Calculated properties

| Formula | Space group | System | Functional | Calculated band gap [eV] | experiment |
|---|---|---|---|---|---|
| Ga₃B₂As₄Sb | Cm, monoclinic | - | HISS | 0.90 | - |
| CdSbP | C2, monoclinic | +0.5% axial strain in the [100] direction | LMBJ | 0.80 | - |
| AgCu₂SbTe₄ | I4̄2m, tetragonal | - | SCAN+rVV10 | 0.00 | - |
| TiSe2 | Pbcn | -0.8% biaxial strain in the (001) plane | rev-vdW-DF2 | 0.00 | unstrained TiSe2 (1T, normal state (1x1x1), P-3m1): band gap 0.08 eV (300 K, ARPES) |
| zinc-blende GaSb | F-43m | - | rev-vdW-DF2 | 0.00 | band gap 0.81 eV (zincblende, 4 K) |
| TiSiC₂ | R3m, rhombohedral | under 3 GPa pressure | HSEsol | 2.07 | - |
| Sr₃Cu₂AgAs₃ | R32, rhombohedral | - | HSE06 | 0.00 | - |
| ZnAlGaO4 | Imma | - | LDA | 3.22 | - |